NbIrTe4 (Pmn21), no spin / r2SCAN+rVV10 / density: 8.27 g/cm³ / cohesive energy: 4.52 eV/atom / states at Fermi level: 0.103 per eV per atom
Cs$_{2}$SiP$_{2}$ (#72) / r²SCAN / volume: 33 Å³ per atom; vs expt.: volume 32.66 Å³/atom (diffraction)
InCr$_{2}$Nb$_{3}$ (#227) / r²SCAN / density: 7.93 g/cm³ / energy above competing phases: 321 meV/atom / cohesive energy: 4.51 eV/atom / states at Fermi level: 0.55 per eV per atom
V$_{4}$BO$_{8}$P (#216), double counting: following, bands: pbesol, kelvin: 600 / PBEsol+DMFT at 600 K / share of one kind of magnetic ion in the states at the poorer edge of the gap by DMFT: 85 %
TaOI$_{2}$Br (#12), start: r²SCAN, carriers: electrons / G0W0@r2SCAN, with spin-orbit coupling where it matters, averaged at 300 K, over all directions / mean electron mass by G0W0: 6.08 mₑ
Ti$_{8}$Ni$_{2}$MgLiN$_{12}$ (#12) / r²SCAN / bulk modulus: 215 GPa
Al$_{2}$BeAs$_{2}$Te (#156) / HSE06 / calculated least direct gap: 2.77 eV
GaCo$_{3}$Mn$_{2}$ (#65) / r²SCAN / formation energy: -0.2 eV per atom
Sr7LaTi2V6O24 (Amm2) / r²SCAN / density: 5.53 g/cm³ / energy above competing phases: 1 meV/atom / cohesive energy: 6.23 eV/atom / states at Fermi level: 0.16 per eV per atom
SrYGaTe4 (P2/c) / r²SCAN / formation energy: -1.2 eV per atom
antiperovskite Mg$_{3}$PN / r²SCAN / density: 2.74 g/cm³ / energy above competing phases: 14 meV/atom / cohesive energy: 3.54 eV/atom
Ru$_{2}$NdO$_{5}$ (#62) / HSE06 (remark: 4f moments left out) / magnetic moment: 0.0 μB per atom